Computed values

Calculations on Al3As2Sb [P3m1] (-4.5% biaxial strain in the (11-20) plane) with PBE (remark: without LO-TO splitting) yield a highest optical phonon frequency at Γ of 386 cm⁻¹.
With PBEsol, we obtain for Pt2Ga3 [P-3m1] a mean atomic volume of 16.3 Å3/atom. Measurements on it find a volume of 15.95 Å³/atom (diffraction).
With rev-vdW-DF2, we obtain for AgAuB2C2 [P-3m1] (-1% biaxial strain in the (0001) plane) a mean density of states in a window of roughly ±0.2 eV centred on E_F of 0.242 states/eV per atom, a strain energy of 4.480 meV per atom and an average in-plane normal stress (+ tensile, − compressive) of -6.581 GPa.
Calculations on CdZnGa4O8 [F-43m] with LDA (remark: doubtful) yield a m_h* (harmonic average over directions) of 2.001 m_e.
Calculations on MnNiSSe [Pmc21] (+1% uniaxial strain along [100]) with LDA yield a mean density of states in a window of roughly ±0.2 eV centred on E_F of 0.424 states/eV per atom, an electron spin polarization in an energy window around E_F of 77.91 % and a maximum local spin moment of 3.616 μB.
Calculations on CdHgCa2S4 [P3m1] with PBE (remark: doubtful) yield a relative permittivity ε_r (electronic contribution, averaged over directions) of 5.659 and an isotropically averaged refractive index n(λ → ∞) of 2.379.
Calculations on InGa2Al3N6 [P3m1] with r2SCAN yield a mean atomic volume of 11.5 Å3/atom.
With PBEsol, we obtain for Sr2HfTiO6 [Amm2] (+1.2% uniaxial strain along [100]) (remark: doubtful) a m_h* (harmonic average over directions) of 1.478 m_e.